Simulation summary

- Li$_2$AgSn in #225: LDA near-Fermi-level density of states (DOS, window half-width ≈ 0.2 eV) 0.271 states/eV per atom, average electron speed at the Fermi level 11.14 10⁵ m/s
- ZrMo$_2$O$_8$ in #164, 2D sheet, 2 layers: HSE06@PBE valence band maximum below the vacuum level 9.99 eV
- ordered SnSe$_{0.25}$S$_{1.75}$ in #156, 2D sheet, 1 layer: optB86b-vdW (remark: doubtful) valence band maximum below the vacuum level 6.65 eV
- SnP$_3$ in #166, neutral vacant P site (Va$_{\mathrm{P}}$), 32-atom cell: LAK (remark: doubtful: the average over energy may be far from the value at the Fermi level itself, and can even change the other way) near-Fermi-level density of states (DOS, window half-width ≈ 0.4 eV) 0.199 states/eV per atom
- BiPd in #194, (11-20)-oriented surface, 8.5 Å film: WC calculated E$_g$ 0.00 eV; vs measured: bulk BiPd (orthorhombic, Cmc21): band gap 0 eV (a metal, no gap)
- hexagonal close-packed Re, (11-20)-oriented surface, 4.1 Å film: PBEsol average nearest-neighbour interatomic distance 2.520 Å, vertical distance between the film's topmost and bottommost nuclei 2.508 Å, separation of the closest pair of atoms 2.508 Å
- 4H-Ag, (0001)-oriented surface, 12.1 Å film: PBEsol near-Fermi-level density of states (DOS, window half-width ≈ 0.2 eV) 0.291 states/eV per atom
- ZrV$_2$O$_6$H$_2$ in #164, 2D sheet, 2 layers: LAK calculated E$_g$ 3.16 eV
- HfTi2VO8 in Cmmm: PBEsol maximum spin magnetic moment on a single atom 0.863 μ_B
- pyrite-type PtP$_2$ in #205: PET-OMat-S (machine-learned potential) mean atomic volume 15.8 Å^3/atom; vs measured: volume 15.40 Å³/atom (diffraction)
- W2MoS6 in Cm, sheet, 2 layers: AM05 (remark: doubtful) valence band maximum below the vacuum level 5.43 eV
- ordered Sc$_{0.75}$Ga$_{0.25}$N in #221: PBE (remark: doubtful: it includes the strain energy of another functional's geometry) mixing energy relative to ScN and GaN in the Fm-3m structure 55.67 meV atom⁻¹
- ordered Ga$_{0.2}$Al$_{0.8}$Sb in #44: revTPSS calculated smallest valence-to-conduction band gap at the same k-point 1.255 eV; vs measured: Ga0.2Al0.8Sb (alloy, F-43m): band gap 1.49 eV (300 K, cast ingot, p-type 8.6e17 to 2.8e18 cm-3, optical)
- theta-Al$_2$O$_3$, O-site N (N$_{\mathrm{O}}$) (site 2 of 3), 5.56% N: LDA total spin moment per cell 1 μ_B, maximum spin magnetic moment on a single atom 0.278 μ_B
- GaAl$_2$PAs$_2$ in #156, (11-20)-oriented surface, 4.0 Å film: PBEsol EA 3.79 eV
- δ-HfN, (001)-oriented surface, 6.8 Å film: AM05 (remark: doubtful: it includes the strain energy of another functional's geometry) specific surface energy 1.72 J m-2